Sr2Co2O5 in P4/mmm | WC | highest spin magnetic moment among all atomic sites: 2.182 μ_B; vs observed: SrCoO2.5 (Ima2): ordered moment 3.12 μB (for Co, give or take 0.13, the larger of two, on the octahedral site, at 10 K, by neutron diffraction, on a powder)
beta-silicon nitride, Se replacing N (Se_N) (site 1 of 2), 1 in every 16 substituted | optB86b-vdW | highest spin magnetic moment among all atomic sites: 0.040 μ_B
YCrO3 in Pnma, (100) surface, 11.1 Å film | RPBE (remark: not the ground state) | highest spin magnetic moment among all atomic sites: 2.750 μ_B
PbMnCl2I2 in P2/m, no. 10, ultrathin sheet, 2-layer | LDA (VWN)+U | highest spin magnetic moment among all atomic sites: 4.609 μ_B
ilmenite-type nickel titanate | PBE | highest spin magnetic moment among all atomic sites: 1.518 μ_B; vs observed: ordered moment 2.3 μB (for Ni, neutron diffraction)
KLi4NbO5 in P-1, no. 2, Mo replacing Nb (Mo_Nb), 1 in every 4 substituted | PBEsol (remark: doubtful) | highest spin magnetic moment among all atomic sites: 0.401 μ_B
V3MoO6 in R3, no. 146 | vdW-DF (remark: doubtful) | highest spin magnetic moment among all atomic sites: 1.538 μ_B
NiClI in R3m, no. 160, ultrathin sheet, 2-layer | LDA | highest spin magnetic moment among all atomic sites: 1.179 μ_B
BaNiSe2 in R-3m, no. 166 | PBE | highest spin magnetic moment among all atomic sites: 1.185 μ_B
Rb4VS4 in P-43m, no. 215 | r2SCAN | highest spin magnetic moment among all atomic sites: 1.074 μ_B
(100)-oriented FeAlF5 surface in Immm, no. 71, film thickness 3.6 Å | vdW-DF-C09 | highest spin magnetic moment among all atomic sites: 3.655 μ_B
manganese sulfide (MnS) in R-3m, no. 166 | PBE | highest spin magnetic moment among all atomic sites: 4.038 μ_B; vs observed: MnS (α, Fm-3m): ordered moment 5 μB (for Mn, 4.2 K)
HfZrVTiO8 in Pm, no. 6 | PBEsol (remark: doubtful) | highest spin magnetic moment among all atomic sites: 0.916 μ_B
HfVO4 in F222 | PBEsol | highest spin magnetic moment among all atomic sites: 0.994 μ_B
CdCl2-type NiCl2 in R-3m, sheet, 3 layers | LDA | highest spin magnetic moment among all atomic sites: 1.412 μ_B
K2MnPI in Ima2, no. 46 | PBE (remark: not the ground state) | highest spin magnetic moment among all atomic sites: 3.963 μ_B
(0001)-oriented A-gadolinium oxide surface, film thickness 5.8 Å | PBE | highest spin magnetic moment among all atomic sites: 6.883 μ_B
Li2FeNiO4 in I-4m2, no. 119 | PBE | highest spin magnetic moment among all atomic sites: 2.457 μ_B
ordered Ge0.5Si2.5N4 in I-4, no. 82, Bi replacing Si (Bi_Si) (site 2 of 2), 1 in every 10 substituted | r2SCAN | highest spin magnetic moment among all atomic sites: 0.154 μ_B
HfTiO4 in P21, neutral Ti vacancy, 24-atom cell | PBEsol | highest spin magnetic moment among all atomic sites: 0.861 μ_B
copper chromium disulfide (CuCrS2) in R3m, no. 160 | PBEsol | highest spin magnetic moment among all atomic sites: 2.815 μ_B; vs observed: ordered moment 2.37 μB (for Cr, by neutron diffraction)
VOCl in Pmmn, sheet, 1 layer | LDA+U | highest spin magnetic moment among all atomic sites: 1.856 μ_B
Li2MgMn3O8 in R-3m, no. 166 | PBE | highest spin magnetic moment among all atomic sites: 2.874 μ_B; vs observed: Li2MgMn3O8 (cation-ordered cubic spinel, P4332): ordered moment 3 μB (powder, for Mn, 1.8 K, SQUID magnetisation isotherm up to 7 T)
CdCl2-type nickel iodide | rev-vdW-DF2 | highest spin magnetic moment among all atomic sites: 1.151 μ_B; vs observed: ordered moment 1.6 μB (for Ni, 4.2 K, neutron diffraction)